With SevenNet-0 (machine-learned potential), we obtain for ordered Sn0.25Si0.75 [R3m] (under biaxial strain of +1.5% in the (0001) plane) a volume of 23.9 Å³ per atom.
With r²SCAN, we obtain for AlBN2 [P3m1] a volume of 8.2 Å³ per atom.
With LDA, we obtain for CN3Nb4 [P3m1] a volume of 10.6 Å³ per atom.
Calculations on ordered WSe0.25Te1.75 [P3m1] with LDA yield a volume of 23.7 Å³ per atom.
Calculations on MoSe2TaTe2 [P-6m2] with rev-vdW-DF2 yield a volume of 23.5 Å³ per atom.
With PET-OMat-S (machine-learned potential), we obtain for AlAs2In6P5 [R3m] (under biaxial strain of +1.5% in the (0001) plane) a volume of 27.0 Å³ per atom.
With r²SCAN, we obtain for Ag12AuIn3 [Pmmm] (ε_[010] = +1.6%, uniaxial) a volume of 18.2 Å³ per atom.
Calculations on InPd2Sb [Pmma] (under biaxial strain of -1% in the (010) plane) with CHGNet 0.3.0 (machine-learned potential) yield a volume of 20.6 Å³ per atom.
Calculations on P3Ta2V [P-6] with PET-OMat-S (machine-learned potential) yield a volume of 17.1 Å³ per atom.
With r²SCAN, we obtain for BaBiLiO6Te [F-43m] a volume of 12.7 Å³ per atom.
Calculations on Co2Pd [P-3m1] (under biaxial strain of -3% in the (0001) plane) with r²SCAN yield a volume of 11.9 Å³ per atom.
Calculations on AgAu3S2 [C2/m] with GGA-PBE yield a volume of 23.1 Å³ per atom.
Calculations on tetragonal BaTiO3 [P4mm] (-2% biaxial strain in the (110) plane) with BLYP (remark: doubtful: it relaxed to a cell whose proportions differ from the given one's by over 8%) yield a volume of 14.0 Å³ per atom. When unstrained BaTiO3 (P4mm) is measured, the volume is 12.86 Å³/atom (diffraction).
Calculations on InGa3S4 [P3m1] with PBE+D3(BJ) yield a volume of 22.8 Å³ per atom.
Calculations on CSi [Imm2] (under biaxial strain of -4.5% in the (001) plane) with PET-OMat-S (machine-learned potential) yield a volume of 10.3 Å³ per atom. In the lab, unstrained CSi (R3m) shows a volume of 10.35 Å³/atom (diffraction).
Calculations on HfNi2Si2 [I4/mmm] with MACE-MPA-0 (machine-learned potential) yield a volume of 13.6 Å³ per atom.
With GGA-PBEsol, we obtain for Hf3O8V [Cmmm] a volume of 10.1 Å³ per atom.
With GGA-PBEsol, we obtain for cubic perovskite O3PbSn a volume of 13.5 Å³ per atom. Measurements on O3PbSn (Fd-3m) find a volume of 15.39 Å³/atom (diffraction).
Calculations on rocksalt CTi [Fm-3m] with CHGNet 0.3.0 (machine-learned potential) yield a volume of 10.2 Å³ per atom. Measurements on CTi (Fm-3m) find a volume of 10.13 Å³/atom (diffraction).
Calculations on O5TiW [Amm2] (under biaxial strain of +0.75% in the (100) plane) with GGA-PBE yield a volume of 13.5 Å³ per atom.
Calculations on Br4CHg4 [I4/mmm] with r²SCAN yield a volume of 22.8 Å³ per atom.
With LDA, we obtain for rhombohedral Sb2Se3 a volume of 25.3 Å³ per atom. When Sb2Se3 (Pnma) is measured, the volume is 27.09 Å³/atom (diffraction).
Calculations on B1 BaTe (ε_[001] = -1.2%, uniaxial) with GGA-PBE yield a volume of 44.1 Å³ per atom. In experiments on unstrained BaTe (Fm-3m), the volume is 42.62 Å³/atom (diffraction).
With GGA-PBE, we obtain for ordered In0.5Ga0.5As0.5Sb0.5 [Pmm2] a volume of 29.8 Å³ per atom.